formula	space group	case	functional	remark	result	measured
K2ZrF4Br2	I4/mmm, no. 139	-	PBEsol	-	lowest zone-center optical phonon frequency (negative if imaginary) 39.43 cm⁻¹; one-third of the trace of the high-frequency dielectric tensor 2.483; direction-averaged n(0) 1.576; Δn (ne − no) 0.167	-
U2SbN2	P-3m1	-	HSE06	-	formation energy -1.44 eV atom⁻¹	-
Rb2TaBr6	Fm-3m, no. 225	-	BEEF-vdW	without LO-TO splitting	highest-frequency Γ mode without LO–TO splitting 200 cm⁻¹	-
Ar	Fm-3m	at 4.5 GPa	TM	-	CBM effective mass 0.49 mₑ	Ar (solid, Fm-3m) at ambient pressure: electron mass = 0.5 m_e (from Wannier series of Xe impurity, impurity exciton spectra)
Co2Ag2Ru	I4mm, no. 107	-	HSE06	doubtful: it includes the strain energy of another functional's geometry	formation energy 0.19 eV atom⁻¹	-
ordered Ta0.5Nb0.5B2	Pmmm, no. 47	-	HSE06	doubtful: it includes the strain energy of another functional's geometry	ΔE vs. P6/mmm order -0.429 meV/atom	-
WAsS5	C2/c, no. 15	keeping the WPS5 lattice	HSE06	-	mean density of states in a window of roughly ±0.4 eV centred on EF 0.287 states/eV per atom	-
Ta3Pt5	Cmmm	-	PBEsol	-	formation energy -0.61 eV atom⁻¹	-
C2H18CdN2O12S2	P-1, no. 2	at 1.5 GPa	HSE06+D3(BJ)	-	CBM effective mass 0.81 mₑ	-
ordered Ge0.5Si0.5O2	I4_1md, no. 109	-	r²SCAN0	-	calculated band gap 6.56 eV	-
Mo2CrRuN4	P-3m1	-	RPA@r²SCAN	-	formation energy -0.18 eV atom⁻¹	-
In8Al2AsPSb8	C222, no. 21	-	MACE-MPA-0 (machine-learned potential)	-	volume per atom 33.0 Å^3/atom	-
carbon dioxide	P4_2/mnm, no. 136	at 0.5 GPa	TASK	doubtful	harmonic mean of the directional hole effective masses 3.108 mₑ	-
TiSnSSe3	Cm, no. 8	biaxial ε∥ = +2%, (100) plane	HSE06+D3(BJ)	-	mean density of states in a window of roughly ±0.2 eV centred on EF 0.086 states/eV per atom	-
NiCdF6	R-3, no. 148	+1% uniaxial deformation along [0001]	MN12-SX	-	calculated smallest direct gap 4.361 eV	-
VPt2S6	R-3	no spin	r²SCAN+rVV10	-	volume per atom 18.6 Å^3/atom	-
MnCo5Al4	P4/mmm, no. 123	at 5 GPa	MACE-MPA-0 (machine-learned potential)	-	volume per atom 11.3 Å^3/atom	-
β-BaCu2S2	-	+1.5% uniaxial deformation along [110]	r²SCAN	-	mean lateral strain ε_lat -0.510 %	-
Mg4SnSe5	R-3m, no. 166	-	PBEsol	-	volume per atom 21.6 Å^3/atom	-
Li4HF3	Pm-3m, no. 221	+1.5% uniaxial deformation along [111]	WC	-	harmonic mean of the directional hole effective masses 2.101 mₑ; E(ε) − E(0) 0.802 meV/atom; σ_uniaxial (tensile > 0) 2.020 GPa	-
CrMoN2	P4/mmm	at 6 GPa	HSE03	doubtful: the run may have ended in a false, metastable or unconverged electronic or spin state	maximum local spin moment 2.743 Bohr magnetons	-
Ba2ZnBi2	Ibam	-2.4% uniaxial strain along [010]	MACE-MPA-0 (machine-learned potential)	-	volume per atom 38.1 Å^3/atom	unstrained Ba2ZnBi2 (Ibam): volume = 36.96 Å³/atom (200 K, diffraction)
Y2Ni8SiGe	Immm	-	PBEsol	-	volume per atom 13.3 Å^3/atom	-
CsHgScF6	P312	-	PET-MAD-S 1.6 (machine-learned potential)	without LO-TO splitting	highest-frequency Γ mode without LO–TO splitting 477 cm⁻¹	-